Simulation summary

B20-type MnGe; r2SCAN; net magnetization: 1.21 μB per atom [experiment: saturation moment per atom 1 μB (cubic B20 (FeSi type), ceramic, high-field magnetisation)]
scandium indium nitride ScInN2 (P2/m, #10), sulfur dopant on a nitrogen site (S_N) (site 4 of 4), 1-in-12 replacement; r2SCAN; calculated largest energy gap near the Fermi level: 1.826 eV; calculated energy separation between the highest filled and lowest empty states: 0.000 eV